When Mo3P5 in P-6m2 is calculated with r2SCAN, the theoretical band gap Eg is 0.00 eV. We ran r2SCAN on URe3C in Pm-3m and found that its volume per atom is 14.6 Å3/atom. We ran r²SCAN+rVV10, from the optical spectrum on Ca3InS4 in I4/mmm and found that its intraband plasma energy ħω_p is 2.94 eV. When Cd2SiO4 in I-4 is calculated with a calculation of effective masses (r²SCAN on HSE06's structure, without spin-orbit coupling) (remark: or more), the maximum eigenvalue of the hole effective-mass tensor is 50 m₀. We ran r²SCAN with independent particles and optB86b-vdW's gap on GeTe in I4mm and found that its independent-particle electronic dielectric constant is 51.39 and its spread of the absorption onset energy E_onset between polarisations is 0.33 eV. Measurements on GeTe (R3m) find an electronic permittivity of 35 (2e+20 carriers per cm³). We ran r2SCAN on P2Pd2Sr in P4/mmm and found that its volumetric mass density is 6.73 g/cc, its signed distance to the hull of all other phases (positive above) is 27 meV atom⁻¹, its crystal binding energy relative to isolated atoms is 4.24 eV per atom and its N(EF) is 0.33 per eV per atom. We ran r2SCAN on DyCuIn2Te3 in R3m and found that its volumetric mass density is 6.49 g/cc, its signed distance to the hull of all other phases (positive above) is 130 meV atom⁻¹ and its N(EF) is 0.09 per eV per atom. We ran an independent-particle absorption spectrum (r²SCAN, shifted to HSE06's gap) on rhombohedral GeSe and found that its threshold energy hν for an absorption coefficient of 1 per micron is 0.71 eV, its independent-particle electronic dielectric constant is 25.69, its spread of the absorption onset energy E_onset between polarisations is 0.08 eV and its theoretical absorption onset offset E_onset − Eg is 0.04 eV. When Ba2ZrPoO6 in Fm-3m is calculated with r2SCAN, the E_f is -2.75 eV per atom. We ran a calculation of effective masses (r²SCAN on HSE06's structure, without spin-orbit coupling) on InSbO4 in P2/c and found that its mean hole effective mass mh* is 4.79 m₀, its conduction-band density of states effective mass is 0.23 m₀, its m*e along the lightest axis is 0.21 m₀, its maximum directional electron effective mass is 0.25 m₀, its energy separation to the next conduction band at the CBM is 4.28 eV and its DOS effective mass md* for holes is 8.42 m₀. We ran PBEsol, at 300 K with vibrations on BrClCsLi in P4/nmm and found that its PBEsol volume at 300 K including vibrational effects is 31.03 Å3/atom. When AlLi3O9W2 in P3c1 is calculated with HSE06, the theoretical Eg^dir is 4.40 eV and the theoretical energy gap including spin-orbit interaction is 4.28 eV. We ran HSE06 on BiPaO4 in I41/amd and found that its theoretical band gap Eg is 3.45 eV. When O3-CrLiO2 is calculated with a learned potential, quasi-harmonic to first order, on a structure that the potential relaxed and DFT didn't, the MLIP-predicted CLTE at T = 300 K, averaged over the three axes is 12.7 ppm/K, the Grüneisen parameter γ at 300 K (MLIP) is 1.43, the thermal pressure coefficient αK_T at 300 K (MLIP) is 5.00 MPa/K, the MLIP-predicted coefficient of thermal expansion αa at 300 K is 9.2 ppm/K, the linear thermal expansion coefficient along the b axis at 300 K from a machine-learned potential is 9.2 ppm/K and the coefficient of linear thermal expansion parallel to c at 300 K (machine learning force field) is 19.7 ppm/K. We ran PBEsol on Rh3H8 in Pm-3m and found that its volume per atom is 6.6 Å3/atom. We ran r2SCAN on Cl3Hg3P in P-3m1 and found that its smallest direct gap of the r2SCAN band structure underlying the model is 1.91 eV. We ran HSE06 on CaHgO2 in R-3m and found that its theoretical Eg^dir is 4.31 eV, its theoretical energy gap including spin-orbit interaction is 3.79 eV, its volumetric mass density is 6.48 g/cc and its signed distance to the hull of all other phases (positive above) is -129 meV atom⁻¹. We ran r2SCAN on AsCoLi in P4/nmm and found that its magnetization M is 0.00 μB per atom. When Ca3Au4 in R-3 is calculated with r²SCAN, for the best-conducting or the mean polarisation (remark: above a zero of ε1 at 3.85 eV that is too damped to count), the energy of the lowest-lying plasmon mode for the most conducting or the mean polarization is 10.92 eV. We ran r2SCAN on BiF6Rb in R-3 and found that its volumetric mass density is 5.07 g/cc, its signed distance to the hull of all other phases (positive above) is -88 meV atom⁻¹ and its crystal binding energy relative to isolated atoms is 3.44 eV per atom. When KSbSn in P63mc is calculated with r²SCAN+rVV10 with independent particles and HSE06's gap, where absorption reaches 1 per μm, the threshold energy hν for an absorption coefficient of 1 per micron is 1.35 eV. We ran r2SCAN on AgNaS in P4/nmm and found that its optical permittivity ε_opt is 5.91, its lowest optical phonon frequency ω_opt(Γ) is 38 cm⁻¹, its top of the phonon spectrum at Γ with the LO–TO correction applied is 273 cm⁻¹ and its mean polar phonon frequency is 43 cm⁻¹. We ran r2SCAN on N21Si17 in C2/m and found that its volumetric mass density is 3.05 g/cc, its signed distance to the hull of all other phases (positive above) is 45 meV atom⁻¹ and its crystal binding energy relative to isolated atoms is 5.93 eV per atom. We ran r²SCAN+rVV10 on BS2Ta2 in P-3m1 and found that its magnetization M is 0.00 μB per atom. We ran linear response in PBEsol on La3Lu in Pm-3m and found that its λep is 0.95. When CeLi2N2 in P-3m1 is calculated with r2SCAN, the signed distance to the hull of all other phases (positive above) is -145 meV atom⁻¹. We ran r²SCAN, for the best-conducting or the mean polarisation on LiBi2O5 in C2/c and found that its energy of the lowest-lying plasmon mode for the most conducting or the mean polarization is 1.47 eV. We ran r2SCAN on BaRhSi3 in I4mm and found that its magnetization M is 0.00 μB per atom. We ran r2SCAN on K2NiF4-type O4Sr2Ti and found that its optical permittivity ε_opt is 4.55, its lowest optical phonon frequency ω_opt(Γ) is 117 cm⁻¹ and its top of the phonon spectrum at Γ with the LO–TO correction applied is 727 cm⁻¹. As measured, O4Sr2Ti (I4/mmm) has an electronic permittivity of 4.5 (powder, infrared reflectivity fit). When BaSnCl4 in Amm2 is calculated with HSE06, the theoretical Eg^dir is 4.86 eV and the theoretical energy gap including spin-orbit interaction is 4.00 eV. We ran r2SCAN on K2Nb2O12Si3 in P213 and found that its E_f is -2.90 eV per atom. When Cs2AgSbBr6 in P-3m1 (start: r²SCAN) is calculated with G0W0 from r²SCAN, the G0W0-corrected r2SCAN minimum direct band gap is 4.18 eV and the direct QP gap minus fundamental QP gap (G_0W_0 from r2SCAN) is 0.24 eV.